{"formula": "WSSe", "sg": "R3m", "xc": "r2SCAN+rVV10", "theoretical band gap Eg [eV]": 0.9, "experiment": "WSSe (R3m): optical gap 1.84 eV (film, 1 layer, photoluminescence band centre)"}
{"formula": "CdTiCl₆", "case": "nanosheet", "xc": "r2SCAN meta-GGA", "electron affinity (EA) [eV]": 5.8}
{"formula": "HfPt2S6", "sg": "C2/m", "case": "sheet, 1 layer", "xc": "PBE+D3(BJ)", "valence band maximum below the vacuum level [eV]": 6.0}
{"formula": "NiPt", "case": "slab model of the (100) surface, ~9 Å slab cut parallel to {111} of the cubic parent structure, with Cu occupying the outermost Pt sites", "xc": "DFT (PBE)", "WF [eV]": 4.9}
{"formula": "W₄MoS₁₀", "sg": "Cm, No. 8", "case": "nanosheet, 1 layer thick", "xc": "vdW-DF2", "theoretical min. direct gap [eV]": 1.879}
{"formula": "InS", "sg": "P6̄m2, No. 187", "case": "nanosheet, N = 2 layers", "xc": "DFT-LDA", "electron affinity (EA) [eV]": 5.0}
{"formula": "TaWO4", "sg": "Cmmm", "case": "(100) surface, 7.0 Å film", "xc": "DFT (PBE)", "WF [eV]": 4.8}
{"formula": "ZrSSe", "sg": "Imma", "case": "Te substituting for Se, 1 in 8", "xc": "r2SCAN meta-GGA", "ΔE_sub [eV]": 0.9}
{"formula": "Si₇C₅Ge₂", "sg": "P1, No. 1", "xc": "DFT-LDA", "N(E) within ~0.4 eV of EF [states/eV per atom]": 0.128}
{"formula": "SnSb₂Te₄", "case": "neutral tellurium vacancy (V_Te) (6-fold site) in a sheet, 28-atom supercell", "xc": "DFT (PBEsol)", "geometric thickness (center to center of the outermost atoms) [Å]": 10.91, "average displacement of first-nearest-neighbor atoms away from the defect site [Å]": -0.145, "greatest distance moved by any host atom [Å]": 0.310}
{"formula": "ScInO3", "sg": "R-3", "case": "(0001) surface, 18.9 Å film", "xc": "HSE06 hybrid DFT", "valence band maximum below the vacuum level [eV]": 7.1}
{"formula": "GeSi₄C₄Sn", "sg": "P3m1, No. 156", "xc": "DFT (PBE)", "cell parameter a [Å]": 3.305, "lattice parameter c [Å]": 14.20}
{"formula": "Ge₃Si₅", "sg": "Pmm2, No. 25", "case": "gallium at the germanium position (Ga_Ge) (site 1 of 3), 1 of 12 replaced", "xc": "DFT (PBEsol)", "cell parameter a [Å]": 3.915, "cell parameter along the b axis [Å]": 3.888, "lattice parameter c [Å]": 11.11, "average bond length at the dopant site (4 nearest neighbors) [Å]": 2.418, "change in average atomic volume [%]": 0.141}
{"formula": "tetragonal BaO2", "sg": "I4/mmm", "case": "(001) surface, 10.4 Å film", "xc": "HSE06@PBE", "valence band maximum below the vacuum level [eV]": 5.7}
{"formula": "CdO", "sg": "F-43m", "case": "(110) surface, 5.4 Å film", "xc": "DFT (PBEsol)", "theoretical band gap Eg [eV]": 0.8, "experiment": "CdO (Fm-3m): optical gap 2.3 eV (undoped)"}
{"formula": "(112̄0) LiFeSSe surface", "sg": "P3m1, No. 156", "case": "d_slab = 3.5 Å", "xc": "r2SCAN meta-GGA", "remark": "doubtful", "WF [eV]": 4.9}
{"formula": "wurtzite MgTe", "case": "iodine at the tellurium position (I_Te), 1 of 18 replaced", "xc": "DFT (PBE)", "remark": "doubtful: it includes the strain energy of another functional's geometry", "ΔE_sub [eV]": 1.5}
{"formula": "In₂Al₅GaAs₅N₃", "sg": "Pm, No. 6", "xc": "PET-MAD-S 1.6 (machine-learned potential)", "arithmetic mean of the Voigt and Reuss shear moduli [GPa]": 47.82, "VRH Young's modulus [GPa]": 121.8, "highest Γ-point phonon frequency of the simulation cell [cm^-1]": 690.1, "alloy formation enthalpy from the Pm parent compounds In₂Ga₆As₅N₃ and In₂Al₆As₅N₃ [meV atom⁻¹]": 1.233, "Voigt-Reuss-Hill Poisson ratio ν_VRH": 0.273, "empirically predicted hardness HV [GPa]": 7.221}
{"formula": "PtS₂", "sg": "P3̄m1, No. 164", "case": "nanosheet, 1 layer thick", "xc": "HSE06 hybrid DFT", "theoretical band gap Eg [eV]": 2.7, "experiment": "PtS2 (P-3m1): optical gap 1.6 eV (nanostructure, 1 layer)"}
{"formula": "rhombohedral GeSe", "case": "neutral selenium vacancy (V_Se), supercell of 32 atoms, under selenium-rich conditions", "xc": "DFT (PBEsol)", "E_f [eV]": 2.2}
{"formula": "TaNb2C3", "sg": "I4/mmm", "case": "(001) surface, 20.0 Å film", "xc": "DFT (PBE)", "N(E) within ~0.2 eV of EF [states/eV per atom]": 0.316}
{"formula": "(001) Ti₂Pd₃ surface", "sg": "Cmcm, No. 63", "case": "d_slab = 4.6 Å", "xc": "r2SCAN meta-GGA", "remark": "doubtful: it includes the strain energy of another functional's geometry", "surface energy [J m-2]": 1.6}
{"formula": "(110) zinc-blende AlAs surface", "case": "d_slab = 22.3 Å", "xc": "HSE06 hybrid DFT", "theoretical band gap Eg [eV]": 1.7, "experiment": "bulk AlAs (F-43m): band gap 2.16 eV (298 K)"}
{"formula": "TaAl", "sg": "P6̄m2, No. 187", "xc": "optB86b-vdW", "remark": "doubtful: it includes the strain energy of another functional's geometry", "formation energy [eV per atom]": -0.2, "experiment": "TaAl (phase not stated): formation enthalpy -19.2 kcal/mol (298 K)"}